compound  space group  case  functional  volume per atom [Å^3/atom]  measured
Ta2V0.667Ni0.333O6  P42/mnm  random mixed crystal  r2SCAN+U  11.5  -
SrZr0.5Hf0.5O3  Pnma  random alloy  r2SCAN  13.8  -
monoclinic ZnNi2O5  C2/m  -  r2SCAN+U  12.9  -
Mo0.25Cr0.75  Im-3m  random mixed crystal  r2SCAN  13.7  -
monoclinic Rh2Ba6P  C2/m  -  r2SCAN+rVV10  36.1  -
CaSn0.5Zr0.5O3  Pnma  random alloy  r2SCAN  12.6  -
CuPt3O8  R-3m  -  r2SCAN+rVV10  11.5  -
cubic In5CaO8  F-43m  -  r2SCAN  14.2  -
Ti5Ge0.75Ga2.25  P63/mcm  random alloy  r2SCAN  16.3  -
perovskite strontium tin oxide  Pnma  -  r2SCAN  13.3  volume = 13.07 Å³/atom (diffraction)
Sr0.5Ca0.5Ni4O8  R-3m  random mixed crystal  r2SCAN+U  12.3  -
ZnS0.033O0.967  P63mc  random mixed crystal  r2SCAN  12.0  -